Experiment gives WOF4 (C2/m) a volume of 14.86 Å³/atom (diffraction). Within GGA-PBE, tungsten oxide tetrafluoride in P-1 (remark: it relaxed far from the starting structure) is found to have a cell volume per atom of 20 Å^3/atom.

Within vdW-DF3-opt2, GdAgGe in P-62m is found to have a ΔEf of -0.7 eV atom⁻¹.

In the lab, AgInTe2 (I-42d) shows a formation enthalpy of -123 kJ/mol. Within r2SCAN0, chalcopyrite silver indium ditelluride is found to have a ΔEf of -0.5 eV atom⁻¹.

Within r2SCAN+D3, NiWO4 in P2/c (remark: with HSE06's ε∞) is found to have a highest zone-centre mode frequency (LO/TO splitting included) of 901 cm^-1.

Experimentally, Sr(NO3)2 (Pa-3) has a bulk modulus of 33.7 GPa (at 293 K). Sr(NO3)2 in Pa-3 was studied in PBE+D3, where its bulk modulus B0 equals 33 GPa.

xenotime thulium orthophosphate was studied in GGA-PBEsol (remark: the highest of several in any direction), where its LO(Γ) frequency equals 1169 cm^-1.

Within AM05, C40 TaSi2 in P6422 is found to have a magnetic moment of 0.0 μB/atom.

When Mg(OH)2 (P-3m1) is measured, the electronic permittivity is 2.5 (brucite, single crystal, along c, square of measured refractive index). brucite (magnesium dihydroxide) was studied in r²SCAN, where its clamped-ion dielectric permittivity ε(∞) equals 2.51.

Experimentally, MnCl2 (R-3m) has a formation enthalpy of -481 kJ/mol, or -1.66 eV/atom (trigonal, 298 K). Within r²SCAN, CdCl2-type manganese dichloride is found to have a ΔEf of -1.6 eV atom⁻¹.

In experiments on LaRh2 (Fd-3m), a = 7.628 Å (diffraction). C15 LaRh2 was studied in DFT-LDA, where its unit-cell parameter a equals 7.517 Å.

Within r2SCANh, Na2ZnGe2Se6 in I4/mcm is found to have a calculated lowest direct bandgap of 2.51 eV.

Measurements on FePS3 (C2/m) find an ordered moment of 4.52 μB (monoclinic layered, single crystal, for Fe, 2 K, single-crystal neutron diffraction). Within PBE+D3, iron thiophosphate in C2/m (remark: D3 may have made this false) is found to have a spin magnetic moment of Fe of 3.26 Bohr magnetons.

CuAs2O4 in P42/mbc was studied in r2SCAN0, where its ΔEf equals -1.2 eV atom⁻¹.

In experiments on TeO2 (P41212), the refractive index is 2.3 (tetragonal, single crystal, at 630 nm) and the size of the birefringence is 0.16 (paratellurite, single crystal, at 589 nm). Within DFT-LDA, α-tellurium(IV) oxide (remark: of the electrons alone, at long wavelengths) is found to have an optical refractive index of 2.48 and a Δn of 0.177.

TiBe12 in I4/mmm was studied in vdW-DF3-opt2, where its ΔEf equals -0.1 eV atom⁻¹.

Measurements on KMgF3 (Pm-3m) find a C44 of 50 GPa (298 K, ultrasonic pulse superposition). perovskite potassium magnesium trifluoride in Pm-3m was studied in r2SCANh, where its c33 equals 152 GPa, its c44 equals 51.2 GPa and its c66 equals 51.2 GPa.

In experiments on BiTaO4 (Pnna), a = 5.638, b = 11.773, c = 4.961 Å (diffraction, on the paper's own axes). Within HSE06+D3, bismuth orthotantalate in Pnna is found to have a unit-cell parameter a of 5.605 Å, a cell length b of 11.677 Å and a unit cell dimension c of 4.933 Å.

Measurements on AgCl (Fm-3m) find a C44 of 6.22 GPa (cubic, single crystal, 298 K). rocksalt silver(I) chloride was studied in rev-vdW-DF2, where its c33 equals 70.4 GPa, its c44 equals 5.0 GPa and its c66 equals 5.0 GPa.

As measured, IrS2 (Pnma) has an optical gap of 0.9 eV (orthorhombic, polycrystal, p-type). Within PBE0, IrS2 in Pnma (on the r2SCAN structure) is found to have a calculated energy gap of 1.8 eV.

In the lab, Ti2CS (P63/mmc) shows a shear modulus of 125 GPa (211 MAX phase), a Young's modulus of 291 GPa (polycrystal, sound velocity) and a Poisson's ratio of 0.16 (211 MAX phase). Ti2CS in P6_3/mmc was studied in r2SCAN+D4, where its orientation-averaged shear modulus G equals 144 GPa, its isotropic modulus of elasticity E equals 346 GPa, its aggregate Poisson's ratio equals 0.200, its c11 equals 358 GPa, its c12 equals 103 GPa and its c13 equals 106 GPa.

Within RPBE, BaFeSi4O10 in P4/ncc is found to have a magnetic moment of 0.2 μB/atom.

zircon-type LuVO4 in I41/amd was studied in revPBE (remark: the highest of several in any direction), where its LO(Γ) frequency equals 916 cm^-1.

Nd3Ga3Ge2O10S3 in P-62c (on the r2SCAN structure) was studied in mTASK (remark: 4f levels left out), where its calculated energy gap equals 5.0 eV.

When Cs2HgSn3Se8 (P212121) is measured, the band gap is 1.96 eV (orthorhombic). Within r²SCAN, Cs2HgSn3Se8 in P212121 is found to have a calculated energy gap of 1.5 eV.